Simulation summary

- Li₂Se₂O₇ [Pnma]: r2SCAN electron effective mass m* 0.81 m0
- PrAs2 [P21/c]: r2SCAN electron effective mass m* 0.40 m0
- RbLaZnBr₆ (rubidium lanthanum zinc bromide) [P-31c]: r2SCAN+rVV10 electron effective mass m* 1.70 m0
- BaCr₂H₆ (barium chromium hydride) [Cmmm]: r2SCAN electron effective mass m* 1.10 m0
- Sr3CaCu4O8 [Pmmm]: r2SCAN electron effective mass m* 0.76 m0
- cubic dilithium sulfide: r2SCAN electron effective mass m* 0.40 m0
- IrAsCl2 [P3m1]: r2SCAN+rVV10 electron effective mass m* 0.68 m0
- CaLa₂FeO₆ (calcium lanthanum iron oxide) [C2/m]: r2SCAN+U electron effective mass m* 2.70 m0
- K₃CrF₆ (potassium chromium fluoride) [Fm-3m]: r2SCAN+U electron effective mass m* 5.10 m0
- TlCoInCl₆ (thallium cobalt indium chloride) [C2]: r2SCAN+U+rVV10 electron effective mass m* 22.00 m0
- MnGeBr4 [C2/m]: r2SCAN+U+rVV10 electron effective mass m* 0.56 m0
- monoclinic cerous phosphate: r2SCAN+U electron effective mass m* 29.00 m0
- defect chalcopyrite cadmium gallium sulfide [I-4]: r2SCAN electron effective mass m* 0.25 m0; vs measured: electron mass 0.19 m_e (single crystal, in the basal plane, 10 K, analysis of measured exciton spectra)
- CaAgScSe₃ (calcium silver scandium selenide) [P2₁/m]: r2SCAN electron effective mass m* 0.55 m0
- CsTl2SbBr6 [R3]: r2SCAN+rVV10 electron effective mass m* 2.10 m0
- C₈HCsN₄O₂ [P-1]: r2SCAN+rVV10 electron effective mass m* 17.00 m0
- KNbOCl₄ [C2]: r2SCAN+rVV10 electron effective mass m* 2.50 m0
- RbCoScS3 [P21/m]: r2SCAN electron effective mass m* 3.40 m0
- C23H13Cl2NO [P-1]: r2SCAN+rVV10 electron effective mass m* 4.80 m0
- SmInSnBr₆ (samarium indium tin bromide) [P312]: r2SCAN+rVV10 electron effective mass m* 2.00 m0
- KBa₂ReN₄ (potassium barium rhenium nitride) [P2₁]: r2SCAN electron effective mass m* 1.30 m0
- K₃CuPd₂F₉ (potassium copper palladium fluoride) [C2/m]: r2SCAN electron effective mass m* 2.80 m0
- RbLiUTe₃ (rubidium lithium uranium telluride) [Cmcm]: r2SCAN+rVV10 electron effective mass m* 5.30 m0
- C₂₂H₂₀Mn₂N₄O₁₂P₂ [P-1]: r2SCAN+rVV10 electron effective mass m* 13.00 m0
- Cd₄Te₃S [Pmm2]: r2SCAN+rVV10 electron effective mass m* 0.11 m0
- Ca₂Gd₂NiMnO₈ [Cm]: r2SCAN+U electron effective mass m* 4.30 m0
- Rb₂CaHg₂Se₄ (rubidium calcium mercury selenide) [C2/m]: r2SCAN+rVV10 electron effective mass m* 0.24 m0
- Fe2Ta2O7 [C2/m]: r2SCAN+U electron effective mass m* 2.30 m0
- TlHSO4 [P21/m]: r2SCAN electron effective mass m* 0.63 m0
- FrK₂Ag₃P₂ (francium potassium silver phosphide) [R-3m]: r2SCAN+rVV10 electron effective mass m* 0.28 m0
- LiCuPtO₄ (lithium copper platinum oxide) [Imma]: r2SCAN electron effective mass m* 7.80 m0
- C₁₅H₁₀N₄ [P-1]: r2SCAN+rVV10 electron effective mass m* 9.00 m0